Computed values

Nb7Mo (Pm-3) by TPSS => density of states within about 0.2 eV of the Fermi level 1.336 states/eV per atom
SnZnGe<sub>2</sub>O<sub>7</sub> (No. 5) by vdW-DF-C09 => computed band gap 1.82 eV
MgZn3O4 (Pm), +3% shear strain between [100] and [001] by HSE06@PBE => computed band gap 3.00 eV [experiment: MgZn3O4 (alloy, P63mc): band gap 3.83 eV (film, optical absorption)]
ordered Ge<sub>0.125</sub>Si<sub>0.875</sub> (No. 146) by GFN1-xTB (tight binding) => volume 20.5 Å³ per atom
Ca<sub>3</sub>NCl<sub>3</sub> (No. 221) by PBE+D3(BJ) => volume 21.8 Å³ per atom
Rb4SnS4 (P-43m) by rSCAN (remark: doubtful: it includes the strain energy of another functional's geometry) => energy of formation -1.13 eV per atom
B2 PdMn (Pm-3m) by r2SCAN meta-GGA (remark: not the ground state) => largest spin moment on one atom 4.159 μB [experiment: PdMn (P4/mmm): ordered moment 4.4 μB (for Mn, neutron diffraction)]
SnTiCaBaO<sub>6</sub> (No. 82) by DFT (PBEsol) => volume 12.6 Å³ per atom